| Compound | Space group | Case | measured | Functional | Calculated VBM–CBM gap [eV] |
|---|---|---|---|---|---|
| HfGeSeTe3 | Cmc21 | - | - | HSE06+D3(BJ) | 0.97 |
| AsB2P | R3m | under biaxial strain of +2.4% in the (10-10) plane, other dimensions fixed | - | DD-PBE0 | 1.43 |
| orthorhombic CdCu2GeS4 | - | +1.6% uniaxial strain parallel to [001] | unstrained CdCu2GeS4 (orthorhombic wurtzite-like, Pmn21): band gap 2.05 eV (quoted from earlier experiment) | PBEsol | 0.42 |
| Ag2Br5HfI | I4mm | - | - | r2SCAN+rVV10 | 1.97 |